Computed values

CsBF4 (space group P4/nmm) / PBE / atomic volume 18.4 Å³/atom [experiment: CsBF4 (Pnma): volume 18.14 Å³/atom (diffraction)]
HfCuCsTe3 (space group No. 63) / PBE / atomic volume 33.2 Å³/atom
CsCl-type CsI / PBE / atomic volume 50.8 Å³/atom [experiment: volume 47.62 Å³/atom (diffraction)]
Al2AuPd2Sr (space group No. 65) / r2SCAN / atomic volume 19.1 Å³/atom
H5S7O12N3 (space group No. 1) / PBE+D3 / atomic volume 13.9 Å³/atom
InCo2LuO6 (space group No. 26) / r2SCAN / atomic volume 9.9 Å³/atom
double perovskite LaNaCs2Cl6 / r2SCAN0 / atomic volume 33.3 Å³/atom
Ni3Cu2O8 (space group No. 166) / r2SCAN+U / atomic volume 10.3 Å³/atom